When Ca6ZrO8 [Fm-3m] is calculated with HSE06, the calculated minimum direct band gap is 5.76 eV. We ran HSE06 on chalcopyrite CuAlSe2 [I-42d] and found that its calculated minimum direct band gap is 2.28 eV. As measured, CuAlSe2 (I-42d) has a band gap of 2.5 eV (optical absorption and thermoreflectance). We ran HSE06 on Pt2TiO6 [P2/m] and found that its calculated minimum direct band gap is 3.06 eV, its density is 6.03 g cm⁻³ and its decomposition energy (negative if stable) is 59 meV atom⁻¹. When NdOCl [P4/nmm] is calculated with HSE06 (remark: 4f levels left out), the calculated minimum direct band gap is 6.00 eV and the calculated band gap including spin-orbit coupling is 5.95 eV. Experimentally, NdOCl (P4/nmm) has a band gap of 4.57 eV (nanostructure). When RbTlMn3Te4 [Pbam] is calculated with HSE06, the calculated minimum direct band gap is 2.12 eV and the calculated band gap including spin-orbit coupling is 1.77 eV. When SrGa2O4 [P21/m] is calculated with r2SCANh, the calculated minimum direct band gap is 4.90 eV, the density is 5.75 g cm⁻³ and the decomposition energy (negative if stable) is 57 meV atom⁻¹. When MgAl2SiN4 [I-42m] is calculated with r2SCANh, the calculated minimum direct band gap is 4.74 eV, the density is 3.23 g cm⁻³ and the decomposition energy (negative if stable) is 45 meV atom⁻¹. When HfGeBr4Cl2 [Cm] is calculated with HSE06, the calculated minimum direct band gap is 4.22 eV.